Calculated properties

r²SCAN gives RuN3Cl2 in C2/m an electronic permittivity by r2SCAN of 3.94.
HSE06 gives Hg2AuAlTe4 in I-42m a calculated band gap of 0.5 eV.
r²SCAN, for the best-conducting or the mean polarisation predicts that KTe2 in Immm has an energy of the lowest plasmon for the best-conducting or the mean polarisation of 4.36 eV.
r²SCAN gives the (110) Zn2SeS surface in P-4m2 a surface energy of 0.7 J/m2.
r²SCAN predicts that LiInO2 in I41/amd has a shear modulus of 61 GPa and a Young's modulus of 155 GPa.
r²SCAN+U predicts that SrCu10O6 in C222 has a calculated band gap of 0.9 eV.
r²SCAN predicts that Ni3InGa2 in P6/mmm has a formation energy of -0.3 eV/atom.
r²SCAN+U gives the (010) Cu3Nb7O19 surface in C2 a surface energy of 0.9 J/m2.
In experiments on CuCrO2 (R-3m), the thermal conductivity is 5.5 W/(m K) (polycrystal, 300 K). r²SCAN+U predicts that CuCrO2 in R-3m (temperature: 300) (remark: without scattering by spins) has a lattice thermal conductivity in its best direction at 300 K by the Boltzmann equation in r2SCAN+U of 76.56 W/(m K), a mean lattice thermal conductivity with one isotope of each element at 300 K by the Boltzmann equation in r2SCAN+U of 70.34 W/(m K), a lattice thermal conductivity along a at 300 K by the Boltzmann equation in r2SCAN+U of 63.73 W/(m K), a lattice thermal conductivity along b at 300 K by the Boltzmann equation in r2SCAN+U of 63.73 W/(m K) and a lattice thermal conductivity along c at 300 K by the Boltzmann equation in r2SCAN+U of 76.56 W/(m K).
r²SCANh gives LaEuSbTe in P4/mmm (remark: the magnetic order is undecided) a largest atomic moment of 6.93 μB and a magnetisation of 0.00 T.
BEEF-vdW gives NdAg3As in P4/nmm a formation energy of -0.4 eV/atom.
HSE06 predicts that CsTaO3 in R-3 has a calculated least direct gap of 5.71 eV, a calculated band gap with spin-orbit coupling of 5.70 eV, a density of 6.36 g/cm³ and an energy above competing phases of 33 meV/atom.
r²SCAN gives BePo in P63mc a bulk modulus of 50 GPa.
r²SCAN+U predicts that RbCoMn2O6 in P-31m has a density of 4.13 g/cm³ and an energy above competing phases of -36 meV/atom.
TASK predicts that RbBaTiTaO6 in P63/mmc has a calculated excess of the least direct gap over the band gap in TASK of 0.00 eV.
r²SCAN+U gives CuZnTiO4 in Imma a lowest optical vibration at Γ of 65 cm⁻¹.
In the lab, Na2O2 (P-62m) shows a volume of 12.40 Å³/atom (diffraction). r²SCAN predicts that Na2O2 in P-62m has a volume of 12 Å³/atom.
HSE06 gives Al2TiO5 in Pnma a calculated band gap of 4.5 eV.
r²SCAN predicts that BaMg2Bi2 in P-3m1 has a formation energy of -0.8 eV/atom.
HSE06 gives OF2 in Imm2 a calculated band gap of 5.0 eV.
r²SCAN predicts that Ca3Sc2S5 in R-3m has a net magnetic moment of 0.0 μB/atom.
PBEsol gives the (001) Sc2Nb2VIn surface in P4/mmm a surface energy of 1.3 J/m2.
r²SCAN predicts that the (031) surface of Li5AgIn4Al2Te12 in C2 has a surface energy of 0.4 J/m2.
r²SCAN+D3 predicts that SbSiTe3 in R-3 has an exfoliation energy of 17.7 meV/Å².
r²SCAN with the coupling to phonons gives LiMg6B2 in P-6m2 (spin-orbit: if heavy) a Sommerfeld coefficient γ in r2SCAN, with any correction for spin-orbit coupling of 8.51 mJ/(mol K²).
r²SCAN predicts that ZnAl2SnSb4 in I-4 has a density of 4.94 g/cm³ and a cohesive energy of 2.93 eV/atom.
r²SCAN predicts that LiCaMgAlS4 in Pc has a static dielectric constant of 7.
r²SCAN gives Tb5P2S3 in Immm (remark: 4f levels left out) a calculated band gap of 0.0 eV.
r²SCAN+rVV10 gives Pd2Bi3 in I4/mmm a density of 11.99 g/cm³, a cohesive energy of 3.50 eV/atom and a states at Fermi level of 0.296 per eV per atom.
r²SCAN+U gives CuPdO2 in P42/mmc a density of 7.19 g/cm³.
r²SCAN predicts that the (0001) LiIn5P4Te2 surface in R3m has a surface energy of 0.1 J/m2.
phonons at Γ and the response to a field (r²SCAN+rVV10) predicts that BaCu2GeTe4 in P3121 (temperature: 600, bands: hse06, carriers: electrons, doping: 19) has a static permittivity, as AMSET was given it of 14.2 and a polar phonon's effective energy of 14 meV.